crystal & symmetry & system & lab value & theory & result \\
\hline
Mo$_{2}$CoPt$_{8}$ & C2/m & - & - & r2SCAN & V$_{zz}$(Mo) 1.12 ×10²¹ V/m²; magnitude of the Mo quadrupole coupling constant 0.598 MHz; highest-frequency Mo NQR line 0.176 MHz \\
half-Heusler ZrNiSn & - & at the r2SCAN geometry & smallest direct gap 1.0 eV (half-Heusler, single crystal, optical reflectivity with Kramers-Kronig analysis) & G₀W₀@HSE06 & computed E$_{g}$^dir 1.37 eV \\
Y$_{2}$Co$_{2}$Sn & C2/c & - & - & r2SCAN + SOC & Y orbital moment for magnetization along [1 0 0.18] -0.004 μB; Co orbital moment for magnetization along [1 0 0.18] 0.089 μB \\
SrAuScS$_{3}$ & P2$_{1}$/m & Mössbauer hyperfine parameters of 197Au & - & r2SCAN & quadrupolar splitting for Au 2.76 mm/s; V$_{zz}$(Au) 25.5 ×10²¹ V/m²; EFG asymmetry parameter η at the Au site 0.35 \\
HgCdS$_{2}$ & P3m1 & - & - & r2SCAN+rVV10 and r2SCAN & hole polaron effective mass 1.1 m_e \\
IrPtGe$_{2}$ & Pmc2$_{1}$ & - & - & r2SCAN & lowest volume plasmon energy E$_{p}$ 19.43 eV; width of the hyperbolic region 0.15 eV \\
YSc$_{2}$Au & Immm & - & - & r2SCAN & V$_{zz}$(Au) -11.7 ×10²¹ V/m²; EFG asymmetry parameter η at the Au site 0.77; magnitude of the Au quadrupole coupling constant 155 MHz; highest-frequency Au NQR line 84.6 MHz \\
SrPd$_{3}$O$_{4}$ & Pm$\bar{3}$n & - & - & HSE06 + SOC & σ/τ at zero doping and T = 300 K 0.014 ×10¹⁸ per Ω m s; σ/τ at zero doping and T = 600 K 0.43 ×10¹⁸ per Ω m s; σ/τ at zero doping and T = 900 K 1.8 ×10¹⁸ per Ω m s \\